{"compound": "GeSe (germanium selenide)", "space_group": "R-3m", "method": "rVV10", "average volume per atom [Å³ per atom]": 25.2, "measured": "GeSe (Pnma): volume = 22.91 Å³/atom (diffraction)"}
{"compound": "Rh2CdMg3", "space_group": "Cmmm", "method": "r2SCAN", "average volume per atom [Å³ per atom]": 16.2}
{"compound": "HfMoGa", "space_group": "P4/nmm", "method": "r²SCAN+D3(BJ)", "average volume per atom [Å³ per atom]": 17.1}
{"compound": "MnPbSeTe", "space_group": "Pmn21", "method": "LDA", "remark": "not the ground state", "average volume per atom [Å³ per atom]": 27.9}
{"compound": "Ti2Ru3In", "space_group": "P4/mmm", "method": "PET-MAD-S 1.6 (machine-learned potential)", "average volume per atom [Å³ per atom]": 15.2}
{"compound": "ZrPd3Au2", "space_group": "Cmmm", "system": "+2% biaxial strain parallel to (001)", "method": "PBEsol", "average volume per atom [Å³ per atom]": 16.4}
{"compound": "CdSn3S4", "space_group": "P4/mmm", "method": "r²SCAN+SOC", "average volume per atom [Å³ per atom]": 23.5}
{"compound": "3R-MoSe2", "space_group": "R3m", "system": "+2.4% biaxial strain in the (0001) plane", "method": "vdW-DF-cx", "average volume per atom [Å³ per atom]": 21.1}
{"compound": "RuPdP", "space_group": "F-43m", "method": "PET-OMAD-S (machine-learned potential)", "average volume per atom [Å³ per atom]": 14.1}
{"compound": "Sc3Rb2CuO6", "space_group": "C2/m", "method": "r2SCAN", "average volume per atom [Å³ per atom]": 14.3}
{"compound": "SrMgAg2Ga2", "space_group": "P-3m1", "method": "PBEsol", "average volume per atom [Å³ per atom]": 21.3}
{"compound": "RbCsZn2AsP", "space_group": "C2/m", "method": "PBEsol", "average volume per atom [Å³ per atom]": 27.6}
{"compound": "θ-aluminum oxide", "space_group": "C2/m", "method": "LDA", "average volume per atom [Å³ per atom]": 9.2, "measured": "volume = 9.37 Å³/atom (diffraction)"}
{"compound": "Cs2KI3", "space_group": "P-3m1", "method": "HSE06", "average volume per atom [Å³ per atom]": 54.7}
{"compound": "Ag2HgSiTe2Se2", "space_group": "Pc", "method": "PBEsol", "average volume per atom [Å³ per atom]": 27.5}
{"compound": "Ti4N3", "space_group": "Cmmm", "system": "-1.5% uniaxial strain parallel to [010]", "method": "MACE-MPA-0 (machine-learned potential)", "average volume per atom [Å³ per atom]": 10.8}